Computed values

Tl3PS4 in Pnma
functional: r²SCAN+rVV10
cell volume per atom: 26.5 A^3/atom
lab value: volume = 26.53 Å³/atom (diffraction)

Mg3Pd2Al9 in Immm
functional: DFT (r2SCAN)
cell volume per atom: 17.4 A^3/atom

Rb3TeBr in Pnma
functional: r²SCAN+rVV10
cell volume per atom: 41.3 A^3/atom

Zn2InCr3S8 in R-3m
functional: DFT (r2SCAN)
cell volume per atom: 18.8 A^3/atom